DFT results

## mercury cadmium oxide (HgCd₃O₄) [Pmmm, #47], +1.5% uniaxial deformation along [010]
PBEsol results
remark: without LO-TO splitting
highest phonon wavenumber at q = 0 (without LO–TO splitting): 390 cm⁻¹

## SnPb₃S₃Se [Cm, #8]
PBEsol results
arithmetic mean of the Voigt and Reuss shear moduli: 31.35 GPa
Young's modulus (Voigt–Reuss–Hill average): 79.65 GPa
highest Γ-point phonon frequency of the simulation cell: 213.9 cm⁻¹
Poisson's ratio (Hill): 0.270
longitudinal sound velocity vl (polycrystalline): 3.676 km/s
shear sound speed (polycrystalline): 2.062 km/s

## Ga2O3 [R-3], on the lattice of Al2O3
r²SCANh results
computed VBM–CBM gap: 5.72 eV
experimental value: unstrained Ga2O3 (beta, monoclinic, C2/m): band gap 4.85 eV

## YIn2BiSeS3 [Pm]
r²SCAN results
lowest zone-center optical phonon frequency (negative if imaginary): 37.07 cm⁻¹

## yttrium silver arsenide (YAgAs) [P6₃/mmc, #194]
TPSS results
formation energy: -0.72 eV atom⁻¹

## Ca₄PCl₅ [C2/m, #12]
HSE06 results
formation energy: -2.28 eV atom⁻¹

## tin zinc sulfide (SnZnS₂) [P3m1, #156]
LDA results
V/N: 21.8 Å³/atom

## In2Si2O7 [Fd-3m]
HSE06 results
V/N: 9.5 Å³/atom
experimental value: In2Si2O7 (C2/m): volume 11.89 Å³/atom (300 K, diffraction)

## titanium hafnium germanide (TiHfGe) [P4/nmm, #129]
PET-OMat-S (machine-learned potential) results
C11: 113.5 GPa
C12: 121.0 GPa
C13: 92.50 GPa
C33: 212.5 GPa
C44: 39.64 GPa

## BeHg₃S₂Se₂ [Fmm2, #42], -2% biaxial strain parallel to (001)
PBEsol results
remark: without LO-TO splitting
highest phonon wavenumber at q = 0 (without LO–TO splitting): 526 cm⁻¹

## chalcopyrite CuAlS₂, +3% equibiaxial strain in (110), other strain components zero
HSE06 results
lowest zone-center optical phonon frequency (negative if imaginary): 72.33 cm⁻¹

## CaAgZnAl₂ intermetallic [Imm2, #44]
HSE12s+SOC results
N(E) within ~0.2 eV of EF: 0.380 states/eV per atom